First-principles data

DFT-r2SCAN run on CaB6 (Pm-3m) finished: incompressibility = 155 GPa; vs measured: bulk modulus = 170 GPa (powder, synchrotron XRD in a diamond anvil cell at room temperature)
N12 run on lithium bifluoride (R-3m) finished: incompressibility = 55 GPa